[PBE] rhombohedral BCHf2 [R-3m, #166]: DOS within ~0.2 eV of E_F = 0.387 states/eV per atom, mean Fermi velocity ⟨v_F⟩ = 5.878 10⁵ m/s
[PBEsol] CsCl-type FeTi (remark: without LO-TO splitting): maximum zone-center phonon frequency (no LO-TO splitting) = 253 cm⁻¹
[LAK] trigonal AlBPSb [P3m1, #156] (remark: doubtful: it includes the strain energy of another functional's geometry): heat of formation = -0.14 eV/atom
[mBJ] rhombohedral zinc silicon nitride [R-3m, #166], under biaxial strain of +1.6% in the (0001) plane, other dimensions fixed: hole effective mass (harmonic mean over directions) = 0.753 m_e
[PET-OMAD-S (machine-learned potential)] rhombohedral NaO2Tl [R-3m, #166]: average volume per atom = 13.5 Å³ per atom
[PBEsol] cubic lithium iodide: VRH shear modulus G = 15.15 GPa, isotropic Young's modulus in the Voigt–Reuss–Hill (VRH) scheme = 37.20 GPa, elastic stiffness constant C11 = 42.88 GPa, elastic stiffness constant C12 = 12.70 GPa, elastic stiffness constant C44 = 15.19 GPa [observed: shear modulus = 10.89 GPa (NaCl structure, polycrystal, 298 K, Voigt-Reuss-Hill average of single-crystal constants, from single-crystal elastic constants), Young's modulus = 27.45 GPa (NaCl structure, polycrystal, 298 K, Voigt-Reuss-Hill average of single-crystal constants, from single-crystal elastic constants), C11 = 29.07 GPa (NaCl structure, single crystal, 298 K, adiabatic, ultrasonic), C12 = 14 GPa (single crystal, 298 K), C44 = 13.5 GPa (300 K)]
[PBEsol] B2NAs [P-4m2]: VRH shear modulus G = 173.8 GPa, isotropic Young's modulus in the Voigt–Reuss–Hill (VRH) scheme = 406.9 GPa, elastic stiffness constant C11 = 438.0 GPa, elastic stiffness constant C12 = 54.94 GPa, elastic stiffness constant C13 = 106.6 GPa, elastic stiffness constant C33 = 445.4 GPa
[PET-OMAD-S (machine-learned potential)] SrLa [P4/mmm]: average volume per atom = 41.3 Å³ per atom
[PBEsol] rhombohedral cadmium carbodiimide [R-3m, #166], at 10 GPa: lowest optical-branch frequency at the BZ center (negative for an imaginary mode) = 239.7 cm⁻¹
[GW (G0W0@PBE)] cubic strontium difluoride: computed smallest direct gap = 10.31 eV
[PBEsol] L10 NiCu [P4/mmm]: electron-phonon resistivity at 300 K = 4.1 μΩ·cm
[PBEsol] Mg3Bi2 [P-3m1], on the lattice of Mg3Sb2: VRH shear modulus G = 20.48 GPa, isotropic Young's modulus in the Voigt–Reuss–Hill (VRH) scheme = 54.39 GPa, elastic stiffness constant C11 = 80.15 GPa, elastic stiffness constant C12 = 46.60 GPa, elastic stiffness constant C13 = 32.94 GPa, elastic stiffness constant C33 = 88.43 GPa [observed: unstrained Mg3Bi2 (P-3m1): shear modulus = 13.4 GPa (resonant ultrasound spectroscopy), Young's modulus = 36 GPa (by resonant ultrasound spectroscopy)]